crystal & space group & system & method & remark & result & experiment \\
\hline
lead nickel tin oxide (PbNi2Sn2O7) & I4/mmm & - & optPBE-vdW & not the ground state & net magnetization 0.33 μB/atom & - \\
PbAg2SiS2Se2 & Fmm2 & - & r2SCAN meta-GGA & - & hole effective mass (harmonic mean over directions) 0.615 m_e & - \\
ordered In0.5Al0.5As0.5Sb0.5 & Pmmn & - & HSE06 hybrid DFT & - & electronic density of states near the Fermi level (within about 0.2 eV) 0.304 states/eV per atom & - \\
silver hexafluoroantimonate(V) & R-3 & - & DFT (PBEsol) & - & bulk elastic modulus 4 GPa & - \\
Hf8CN & Fm-3m & same cell size and shape as Ti8CN & DFT-LDA & - & electronic density of states near the Fermi level (within about 0.2 eV) 0.716 states/eV per atom & - \\
SmRh3C & Pm-3m & - & mBEEF & doubtful: the cell isn't fully relaxed & electronic density of states near the Fermi level (within about 0.4 eV) 1.146 states/eV per atom; spin polarisation near the Fermi level 71.60 %; largest on-site spin moment 5.308 μB & - \\
Nb3Rh intermetallic & Pm-3n & - & optPBE-vdW & - & theoretical E_gap 0.00 eV & band gap 0 eV (a metal, no gap) \\
lithium orthotantalate & C2/m & ε_biax = -3% in the (001) plane & DFT (PBEsol) & - & longest center-to-vertex distance in the Ta coordination polyhedron 2.005 angstrom; out-of-plane strain ε_⊥ for the (001) orientation 1.550 % & - \\
alpha-bismuth & - & ε_biax = -1.6% in the (11-20) plane & mBEEF & - & electronic density of states near the Fermi level (within about 0.2 eV) 0.074 states/eV per atom; strain energy 3.868 meV/atom; direction-averaged in-plane stress σ_ip (positive for tension) -1.129 GPa & - \\
lead germanide (PbGe2) & P-3m1 & same cell size and shape as SnGe2 & AM05 & - & theoretical E_gap 0.00 eV & - \\
CdHgZnS3 & Imm2 & - & DFT (PBEsol) & - & conduction-band effective mass 0.08 m_e & - \\
Zr2PtH2 & I4/mmm & - & r2SCAN meta-GGA & - & ρλ product along [001] 9.617 10⁻¹⁶ Ω m² & - \\
La4Hg3Ga intermetallic & R-3m & - & PET-OMAD-S (machine-learned potential) & - & E_form -0.66 eV atom⁻¹ & - \\
ordered Cd0.25Hg0.75S0.75Te0.25 & Pmn2_1 & - & Stillinger-Weber (force field) & - & lowest q = 0 optical phonon frequency ν_opt (minus sign if imaginary) 49.23 1/cm & - \\
B2 TiAl & Pm-3m & - & optB86b-vdW & - & electronic density of states near the Fermi level (within about 0.2 eV) 1.161 states/eV per atom; Fermi velocity averaged over the Fermi surface 2.686 10⁵ m/s & - \\
strontium lead sulfide (SrPb5S6) & C2/m & - & DFT (PBEsol) & - & hole effective mass (harmonic mean over directions) 0.314 m_e; polycrystalline shear modulus in the Voigt-Reuss-Hill approximation 31.50 GPa; isotropic Young's modulus in the Voigt–Reuss–Hill (VRH) scheme 80.20 GPa; Voigt-Reuss-Hill Poisson ratio ν_VRH 0.273; polycrystalline longitudinal sound velocity 3.791 km s⁻¹ & - \\
beryllium cadmium zinc telluride (BeCd2ZnTe4) & R3m & - & DFT (PBEsol) & without LO-TO splitting & ω_max(Γ) 465 1/cm & - \\
Mg2SeTe & P3m1 & - & r2SCAN meta-GGA & - & lowest q = 0 optical phonon frequency ν_opt (minus sign if imaginary) 50.97 1/cm; average high-frequency dielectric constant 4.659; long-wavelength index of refraction (isotropic average) 2.158; birefringence Δn (n_e − n_o) 0.024 & - \\
Zr3ScIn2Al2 intermetallic & I4mm & - & HSE06 hybrid DFT & - & E_form -0.47 eV atom⁻¹ & - \\
Cd2GaAl & C2/m & - & r2SCAN+SOC & - & electronic density of states near the Fermi level (within about 0.2 eV) 0.322 states/eV per atom; Fermi velocity averaged over the Fermi surface 13.26 10⁵ m/s & - \\
Zn2CuAl intermetallic & Cmmm & - & DFT (PBEsol) & - & volume 13.7 Å3/atom & - \\
ordered Cd0.25Hg0.25Zn0.5Te & R3m & - & DFT (PBEsol) & - & lowest q = 0 optical phonon frequency ν_opt (minus sign if imaginary) 21.06 1/cm; mean κ_lat (T = 300 K) 1.976 W/(m·K); phonon thermal conductivity perpendicular to the c-axis at 300 K 2.315 W/(m·K); lattice thermal conductivity (κ_xx + κ_yy + κ_zz)/3 at 300 K with one isotope per element 2.003 W/(m·K) & - \\
Mg3Sr3N2Sb2 & Fmmm & - & r2SCAN meta-GGA & - & ρ_calc 4.530 g/cm^3; avg. NN distance r_NN 2.546 angstrom; length of lattice vector a 8.790 angstrom; lattice constant b 9.707 angstrom; c 10.44 angstrom; average distance between Sr and its 2 nearest neighbours 2.621 angstrom & - \\
HfIn2Br2I4 & C2/m & - & r2SCAN meta-GGA & - & volume 38.6 Å3/atom & - \\
barium iron sulfide (Ba3Fe2S6) & I4/mmm & - & optPBE-vdW & not the ground state & E_form -1.46 eV atom⁻¹ & - \\
SnSb2S2Te2 & R3m & uniaxial strain ε = +0.8% along [1-100] & r2SCAN+rVV10 & without LO-TO splitting & ω_max(Γ) 233 1/cm & - \\
GaLiSSe & I2_12_12_1 & - & HSE06 hybrid DFT & - & theoretical E_gap 3.68 eV & - \\
MgCd3O4 & P-43m & -0.75% uniaxial strain along [110] & TPSS & - & theoretical E_gap 0.50 eV & - \\
calcium yttrium silver sulfide (CaYAgS3) & C2/m & - & DFT (PBEsol) & - & E_form -1.64 eV atom⁻¹ & - \\
ordered Hg0.4Zn0.6S0.4Te0.6 & Imm2 & uniaxial strain ε = -2% along [100] & DFT-LDA & - & theoretical E_gap 0.00 eV & - \\
NbPt2 & Immm & +1.5% shear strain between [100] and [001] & PET-OMAD-S (machine-learned potential) & without LO-TO splitting & ω_max(Γ) 198 1/cm & - \\
rubidium calcium thorium selenide (Rb2CaThSe4) & P2/m & - & r2SCAN meta-GGA & - & lowest q = 0 optical phonon frequency ν_opt (minus sign if imaginary) 57.03 1/cm; average high-frequency dielectric constant 4.529; long-wavelength index of refraction (isotropic average) 2.128 & - \\